DFT results

When P6_3/mmc WSe2(0001) covered by Pnma Mg2SiO4(100) is calculated with r2SCAN+rVV10, the work of separation is 0.450 J/m^2, the shortest nearest-neighbor distance across the interface is 2.69 Å and the interfacial dipole shift is 0.0528 eV.
We ran r2SCAN+rVV10 on Fm-3m RbCl(100) covered by Fm-3m RbH(100) and found that its work of separation is 0.173 J/m^2, its shortest nearest-neighbor distance across the interface is 3.28 Å and its interfacial dipole shift is 0.0796 eV.
When the (10-1) surface of Cr3FeAs4 (space group P2/m) is calculated with r2SCAN meta-GGA, the E_surf is 1.14 J/m^2.
When orthorhombic CaZn2 (space group Imma) is calculated with r2SCAN meta-GGA, the B_0 is 50 GPa.
We ran r2SCAN+rVV10 on Fm-3m MgO(100) covered by Fm-3m Au(100) (remark: this method failed a lab check: work of separation) and found that its work of separation is 0.984 J/m^2.
We ran r2SCAN+rVV10 on monolayer WS2 on Pt(111) and found that its unrelaxed work of separation W_sep is 0.923 J/m^2, its interface distance d is 2.47 Å, its contact work function is 5.85 eV and its change in vacuum level upon adsorption of the 2D material is -0.961 eV.
When I4/mmm Ba3In2O6(001) covered by Fm-3m NaBr(100) is calculated with r2SCAN+rVV10, the work of separation is 0.780 J/m^2, the shortest nearest-neighbor distance across the interface is 2.35 Å and the interfacial dipole shift is 1.59 eV.
When P6_3/mmc La(0001) on a C2/c ZnSiO3(110) substrate is calculated with r2SCAN+rVV10 with HSE06 band edges (remark: this method failed a lab check: a barrier's change between two metals on one substrate), the n-type Schottky barrier is 1.36 eV and the p-type Schottky barrier is 4.19 eV.
We ran r2SCAN+rVV10 on I4/mmm K2MgH4(001) covered by C2/m TaSb2(20-1) (remark: this method failed a lab check: work of separation) and found that its work of separation is 0.289 J/m^2.
We ran r2SCAN+rVV10 on Pm-3m BaZrO3(100) covered by P6_3mc KSnAs(10-10) and found that its work of separation is 0.822 J/m^2, its shortest nearest-neighbor distance across the interface is 2.23 Å and its interfacial dipole shift is 0.568 eV.
We ran r2SCAN+rVV10 on Pna2_1 CdP2(100) covered by Fm-3m Al(100) (remark: this method failed a lab check: work of separation) and found that its work of separation is 0.873 J/m^2.
When Im-3m W(100) covered by Pm-3m YPt3(100) is calculated with r2SCAN+rVV10, the work of separation is 5.39 J/m^2, the shortest nearest-neighbor distance across the interface is 2.49 Å and the interfacial contact potential is 0.749 eV.
When P-3m1 Rb2PtC2(10-10) on P42/nmc ZrO2(100) is calculated with r2SCAN+rVV10, the work of separation is 0.624 J/m^2, the shortest nearest-neighbor distance across the interface is 2.69 Å and the interfacial dipole shift is -1.92 eV.
When P-6m2 WC(10-10) on P-3m1 SrZn2P2(0001), fit 2 is calculated with r2SCAN+rVV10 (remark: this method failed a lab check: work of separation), the work of separation is 1.59 J/m^2.
We ran r2SCAN+rVV10 on Ibam Ba2ZnBi2(010) covered by P4_2/nmc ZrO2(001) and found that its work of separation is 0.776 J/m^2, its shortest nearest-neighbor distance across the interface is 2.70 Å and its interfacial dipole shift is 0.815 eV.
When the R3m Sb2TeSe2(0001)/Fm-3m HfO2(111) interface is calculated with r2SCAN+rVV10 with HSE06 band edges, the hole barrier from the film into the substrate is 2.88 eV and the electron barrier from the substrate into the film is -2.05 eV.
We ran r2SCAN, without spin-orbit coupling, over all directions on CdGeN2 (space group Pna21) and found that its electron effective mass m* is 0.16 m0.
When the P-3m1 Pr2O2S(01-11)/Pnnm RuP2(010) interface is calculated with r2SCAN+rVV10 with HSE06 band edges (remark: 4f levels left out), the hole barrier from the film into the substrate is -1.09 eV and the electron barrier from the substrate into the film is 1.74 eV.
We ran r2SCAN+rVV10 on Pnma TiSi(210) covered by Im-3m Li(100) and found that its work of separation is 1.52 J/m^2, its shortest nearest-neighbor distance across the interface is 2.48 Å and its interfacial contact potential is -1.44 eV.
We ran r2SCAN meta-GGA on HfTi4N4 (space group I4/m) and found that its magnetic moment per atom is 0.00 Bohr magnetons per atom.
We ran r2SCAN+rVV10 on Fm-3m K2PdCl6(100) covered by Fm-3m YSb(100) (remark: this method failed a lab check: work of separation) and found that its work of separation is 0.347 J/m^2.
We ran r2SCAN+rVV10 on I4/mmm Th2N2Te(103) covered by P6_3/mmc Ti2AlC(0001) (remark: this method failed a lab check: work of separation) and found that its work of separation is 2.37 J/m^2.
When Fdd2 Ag2O3(010) covered by Fm-3m Au(110) is calculated with r2SCAN+rVV10, the shortest nearest-neighbor distance across the interface is 2.09 Å and the interfacial dipole shift is -1.53 eV.
When Zn8TeSe7 (space group F-43m) is calculated with HSE06 hybrid DFT, the N_v*K* (electrons, HSE06) is 0.9, the m_e* (HSE06, lightest direction) is 0.14 m0, the effective mass m* of electrons along the axis of largest mass from the HSE06 hybrid functional is 0.14 m0, the minimum vertical separation between the two lowest conduction bands near the CBM (HSE06) is 1.05 eV, the assured HSE06 conduction-band complexity factor is 0.9 and the assured DOS mass m_d* for electrons from HSE06 is 0.14 m0.
When Fm-3m Al(110) on a Fm-3m KBr(110) substrate, lattice match 3 is calculated with r2SCAN+rVV10 with HSE06 band edges (remark: this method failed a lab check: a barrier's change between two metals on one substrate), the n-type Schottky barrier is 1.94 eV and the p-type Schottky barrier is 3.58 eV.
When delta′-Ti2N (space group I4_1/amd) is calculated with r2SCAN meta-GGA, the heat of formation is -1.44 eV atom⁻¹. Measurements on Ti2N (P42/mnm) find a formation enthalpy of -1.373 eV/atom (handbook value quoted as experimental).
We ran r2SCAN+rVV10 on P6_3/mmc Zr3Al3C5(0001) covered by I4_1/amd Sn(100), lattice match 2 and found that its work of separation is 2.14 J/m^2, its shortest nearest-neighbor distance across the interface is 2.75 Å and its interfacial contact potential is 1.31 eV.
When P6_322 CaTa4O11(11-20) covered by F-43m SiGe(110) is calculated with r2SCAN+rVV10, the work of separation is 1.16 J/m^2, the shortest nearest-neighbor distance across the interface is 1.64 Å and the interfacial dipole shift is -0.601 eV.
When the Pa-3 RuTe2(111)/P6_3/mmc BaAgP(0001) interface, lattice match 2 is calculated with r2SCAN+rVV10 with HSE06 band edges, the hole barrier from the film into the substrate is -1.13 eV and the electron barrier from the substrate into the film is -1.17 eV.
When I-42d CuInS2(101) covered by Im-3m Ta(110) is calculated with r2SCAN+rVV10, the shortest nearest-neighbor distance across the interface is 2.41 Å and the interfacial dipole shift is -0.0869 eV.
We ran r2SCAN+rVV10 with HSE06 band edges on the Pm-3m CsBr(110)/I-42d SiO2(101) interface, lattice match 3 and found that its hole barrier from the film into the substrate is 3.85 eV and its electron barrier from the substrate into the film is 1.59 eV.
When Ti3SiC2 in contact with AlGaAs2(001) is calculated with r2SCAN with HSE06 band edges (remark: this method failed a lab check: a barrier's change between two contacts on one III–V crystal; this method failed a lab check: a barrier's change between two nitrides or other such compounds on Si or Ge), the n-type Schottky barrier is 0.717 eV and the p-type Schottky barrier is 1.02 eV.